According to r²SCAN+SOC, alpha-ZrSi (Pnma, No. 62) has an electronic density of states near the Fermi level (within about 0.4 eV) of 0.290 states/eV per atom. At the GGA-PBEsol level, Ba₃As₂O₈ (R3̄m, No. 166) shows a mean atomic volume of 15.5 Å3/atom. Experiment gives Ba3As2O8 (R-3m) a volume of 15.63 Å³/atom (diffraction). According to PET-OMAD-S (machine-learned potential), MgTiIrTl (F-43m) has a lowest optical phonon frequency at Γ (imaginary shown as negative) of 125.1 cm^-1. At the r²SCAN level, KNaCu₂TeSe (C2/m, No. 12) shows a direction-averaged hole mass mh (harmonic mean) of 0.219 m₀, a frequency of the highest optical mode at Γ in the computed cell of 208.6 cm^-1 and an enthalpy of mixing ΔH_mix from the P3̄m1 end members KNaCu₂Te₂ and KNaCu₂Se₂ of 9.888 meV per atom. At the DD-PBE0 level, ilmenite MgTiO₃ shows a computed minimum direct band gap of 5.872 eV. Experiment gives it a band gap of 3.7 eV (geikielite). According to HSE, TlAlPAs (Cc, No. 9) has a computed minimum direct band gap of 1.141 eV and a direction-averaged hole mass mh (harmonic mean) of 0.166 m₀. According to PET-OMAD-S (machine-learned potential), MoNi₂ (P6/mmm, No. 191) (remark: without LO-TO splitting) has a top zone-centre optical mode of 315 cm^-1. According to GGA-PBEsol, Cs₂NaTaSe₄ (I4̄2m, No. 121) has a bulk modulus of 16 GPa.